DFT results

* tetragonal W<sub>4</sub>MoTa<sub>3</sub> (P4/mmm): r²SCAN resistivity from phonons at 300 K (in the basal plane) 4.524 μΩ cm, resistivity from phonons at 300 K (along c) 5.837 μΩ cm, electron-phonon coupling constant λ 0.230, electrons' mean free path at 300 K 19.75 nm
* rhombohedral ordered Ba<sub>0.5</sub>Ca<sub>0.5</sub> (R-3m): r²SCAN resistivity from phonons at 300 K (in the basal plane) 60.28 μΩ cm, resistivity from phonons at 300 K (along c) 80.32 μΩ cm, electron-phonon coupling constant λ 0.403, electrons' mean free path at 300 K 5.496 nm
* Y2RuSi (P4/mmm), on the lattice of Y2RuAl: GGA-PBEsol resistivity from phonons at 300 K (in the basal plane) 21.74 μΩ cm, resistivity from phonons at 300 K (along c) 14.25 μΩ cm, electron-phonon coupling constant λ 0.345, electrons' mean free path at 300 K 8.325 nm
* tetragonal CuNiTiSi<sub>2</sub> (I-4m2): r²SCAN resistivity from phonons at 300 K (in the basal plane) 16.93 μΩ cm, resistivity from phonons at 300 K (along c) 17.84 μΩ cm, electron-phonon coupling constant λ 0.261, electrons' mean free path at 300 K 8.351 nm
* tetragonal ZnPt<sub>2</sub>Ir (P4/mmm): r²SCAN resistivity from phonons at 300 K (in the basal plane) 12.50 μΩ cm, resistivity from phonons at 300 K (along c) 12.47 μΩ cm, electron-phonon coupling constant λ 0.453, electrons' mean free path at 300 K 6.777 nm
* tetragonal CuPt<sub>5</sub> (P4/mmm): GGA-PBEsol resistivity from phonons at 300 K (in the basal plane) 11.63 μΩ cm, resistivity from phonons at 300 K (along c) 14.48 μΩ cm, electron-phonon coupling constant λ 0.480, electrons' mean free path at 300 K 5.697 nm
* LaNi2P2 (I4/mmm), at 5 GPa: r²SCAN resistivity from phonons at 300 K (in the basal plane) 29.61 μΩ cm, resistivity from phonons at 300 K (along c) 17.89 μΩ cm, electron-phonon coupling constant λ 0.373, electrons' mean free path at 300 K 7.532 nm; vs lab value: LaNi2P2 (I4/mmm) at ambient pressure: resistivity = 152 μΩ cm (polycrystal, 300 K, four-probe ac)
* hexagonal CoWP (P-62m): r²SCAN resistivity from phonons at 300 K (in the basal plane) 71.45 μΩ cm, resistivity from phonons at 300 K (along c) 81.76 μΩ cm, electron-phonon coupling constant λ 0.534, electrons' mean free path at 300 K 2.938 nm
* trigonal TiMo<sub>3</sub>C<sub>2</sub>Ge<sub>2</sub> (P3m1), in the unit cell of Nb<sub>3</sub>TiC<sub>2</sub>Ge<sub>2</sub>: r²SCAN resistivity from phonons at 300 K (in the basal plane) 40.96 μΩ cm, resistivity from phonons at 300 K (along c) 75.73 μΩ cm, electron-phonon coupling constant λ 0.813, electrons' mean free path at 300 K 3.152 nm
* tetragonal GaNb<sub>2</sub>Ta (P4/mmm): r²SCAN resistivity from phonons at 300 K (in the basal plane) 24.65 μΩ cm, resistivity from phonons at 300 K (along c) 17.36 μΩ cm, electron-phonon coupling constant λ 0.252, electrons' mean free path at 300 K 8.582 nm
* trigonal Mo<sub>4</sub>TaCN<sub>4</sub> (P3m1): r²SCAN resistivity from phonons at 300 K (in the basal plane) 35.11 μΩ cm, resistivity from phonons at 300 K (along c) 46.36 μΩ cm, electron-phonon coupling constant λ 0.954, electrons' mean free path at 300 K 3.806 nm
* tetragonal Mo<sub>5</sub>Ti<sub>3</sub> (P4mm): r²SCAN resistivity from phonons at 300 K (in the basal plane) 32.80 μΩ cm, resistivity from phonons at 300 K (along c) 60.66 μΩ cm, electron-phonon coupling constant λ 1.087, electrons' mean free path at 300 K 3.371 nm
* tetragonal InCuTiMg (P4mm): r²SCAN resistivity from phonons at 300 K (in the basal plane) 42.26 μΩ cm, resistivity from phonons at 300 K (along c) 42.08 μΩ cm, electron-phonon coupling constant λ 0.404, electrons' mean free path at 300 K 4.281 nm
* ZrWGe2Si2 (P4mm): r²SCAN resistivity from phonons at 300 K (in the basal plane) 18.25 μΩ cm, resistivity from phonons at 300 K (along c) 32.65 μΩ cm, electron-phonon coupling constant λ 0.458, electrons' mean free path at 300 K 9.371 nm
* tetragonal PdPt (I4<sub>1</sub>/amd): GGA-PBEsol resistivity from phonons at 300 K (in the basal plane) 11.36 μΩ cm, resistivity from phonons at 300 K (along c) 16.24 μΩ cm, electron-phonon coupling constant λ 0.434, electrons' mean free path at 300 K 5.098 nm
* tetragonal PtTiY (P4/nmm): r²SCAN resistivity from phonons at 300 K (in the basal plane) 42.51 μΩ cm, resistivity from phonons at 300 K (along c) 62.75 μΩ cm, electron-phonon coupling constant λ 0.494, electrons' mean free path at 300 K 3.132 nm